compound, space group, system, theory, remark, highest zone-center phonon frequency [cm⁻¹], expt.
tetragonal Pd2AuAl, P4/mmm, -, PET-OMat-S (machine-learned potential), without LO-TO splitting, 304, -
Y2Sc3N5, C2/m, -, LC-ωPBE, without LO-TO splitting, 651, -
tetragonal Ta2Co, I4/mcm, -, EAM (force field), without LO-TO splitting, 304, -
tetragonal ZrNbV2Ge2, P4mm, -, GGA-PBEsol, without LO-TO splitting, 322, -
tetragonal CuAuZnGeSe4, I-4, on the lattice of CuAuZnGeS4, PET-MAD-S 1.6 (machine-learned potential), without LO-TO splitting, 314, -
orthorhombic Sc2GaP, Cmcm, -, r²SCAN, without LO-TO splitting, 368, -
In6PSb5, C222, at 1 GPa, r²SCAN, without LO-TO splitting, 294, -
Hg4ZnSe2Te3, Imm2, -, PET-OMat-S (machine-learned potential), without LO-TO splitting, 170, -
orthorhombic In4As3Bi, Amm2, -, GGA-PBEsol, without LO-TO splitting, 208, -
orthorhombic Al4NAs3, Amm2, +3% biaxial strain in the (010) plane, GFN1-xTB (tight binding), doubtful: it relaxed to a cell whose proportions differ from the given one's by over 8%; without LO-TO splitting, 451, -
AuIn2, Fm-3m, "+1.6% uniaxial strain along [111], other dimensions held", AM05, without LO-TO splitting, 129, -
monoclinic Fr3Cs3H2Cl4, C2/m, -, r²SCAN, without LO-TO splitting, 558, -
stannite Cu2ZnSiTe4, I-42m, -, GGA-PBEsol, without LO-TO splitting, 345, -
rhombohedral Zn4S3Te, R3m, "-4.5% uniaxial strain along [0001], other dimensions held", Stillinger-Weber (force field), without LO-TO splitting, 515, -
trigonal Sc2AuGa3, P3m1, -, GGA-PBEsol, without LO-TO splitting, 248, -
c-boron nitride, -, -, rVV10, without LO-TO splitting, 1007, "highest zone-centre phonon 1056 cm⁻¹ (zinc blende (cubic), Raman scattering)"
TiGeO4, I-4m2, -1.2% biaxial strain in the (110) plane, HSE06, without LO-TO splitting, 778, -
rhombohedral Rb5CuSbAs, R3m, -, r²SCAN, without LO-TO splitting, 261, -
InAl3N2As2, Cm, on the lattice of GaAl3N2As2, MACE-MPA-0 (machine-learned potential), doubtful: it relaxed to a cell whose proportions differ from the given one's by over 8%; without LO-TO splitting, 548, -
Rb3Li2I5, Immm, -, SevenNet-l3i5+D3(BJ) (machine-learned potential), without LO-TO splitting, 329, -
monoclinic AgCd2InSe4, Cm, -, PET-OMat-S (machine-learned potential), without LO-TO splitting, 201, -
InVO4, I41/a, -, MACE-MPA-0 (machine-learned potential), without LO-TO splitting, 790, InVO4 (Cmcm): highest zone-centre phonon 918 cm⁻¹ (Raman)
trigonal HfMo2Si2C5, P3m1, -, GGA-PBEsol, without LO-TO splitting, 775, -
monoclinic RuGe2, C2/m, -1% uniaxial strain along [100], PET-MAD-S 1.6 (machine-learned potential), without LO-TO splitting, 321, -
trigonal sodium hexafluorostannate, P-31m, on the lattice of Na2TiF6, GGA-PBEsol, without LO-TO splitting, 571, -
tetragonal W5Al, P4/mmm, on the lattice of Cr5Al, r²SCAN, without LO-TO splitting, 428, -
monoclinic Sr2GaBiO6, C2/m, on the lattice of Sr2AuBiO6, GGA-PBEsol, without LO-TO splitting, 651, -
zinc-blende beryllium telluride, -, -1.5% uniaxial strain along [110], r²SCAN, without LO-TO splitting, 467, "BeTe (F-43m): highest zone-centre phonon 461 cm⁻¹ (film, Raman scattering)"
rhombohedral gallium, R-3m, -, PET-OMat-S (machine-learned potential), without LO-TO splitting, 249, Ga (Cmce): highest zone-centre phonon 246 cm⁻¹ (Raman scattering)
orthorhombic silica, Ibam, -3.6% biaxial strain in the (010) plane, r²SCAN, without LO-TO splitting, 1251, unstrained SiO2 (P42/mnm): highest zone-centre phonon 966.2 cm⁻¹ (Raman)
trigonal bismuth sulfochloride, P3m1, -, vdW-DF3-opt1, without LO-TO splitting, 263, -
tetragonal RbSrH2F, P4/mmm, on the lattice of RbCaH2F, LDA, without LO-TO splitting, 1527, -